formula & symmetry & system & theory & result & experiment \\
\hline
Lu$_2$YPt$_2$ & R$\bar{3}$ & - & DFT (r2SCAN) & ΔH$_f$ -1.1 eV per atom & - \\
Mg$_5$Tl & Cm & spin polarisation off & DFT (r2SCAN) & ΔH$_f$ 0.0 eV per atom & - \\
ZrOsP & P$\bar{6}$2m & - & DFT (r2SCAN) & atomic volume 15 A^3/atom & - \\
TiTa$_2$O$_6$ & C2/m & - & r2SCAN+U & maximum on-site magnetic moment 0.66 μB; J$_s$ 0.00 T & - \\
Ti6SiSb & Pm-3 & - & DFT (r2SCAN) & total magnetic moment per atom 0.7 μ_B/atom & - \\
KNbF$_6$ (potassium hexafluoroniobate) & P4$_2$/mcm & - & DFT (PBE) & atomic volume 18 A^3/atom & KNbF6 (P-4c2): volume = 16.85 Å³/atom (diffraction) \\
UVB4 & Cmmm & compare: structure & DFT (PBEsol) & volume calculated with the PBEsol functional 9.70 A^3/atom; PBEsol formation energy -0.658 eV per atom; largest atomic magnetic moment calculated with the PBEsol functional 0.00 μB & - \\
Na$_2$SrCo(PO$_4$)$_2$ & P2$_1$/c & - & DFT (r2SCAN) & ΔH$_f$ -2.5 eV per atom & - \\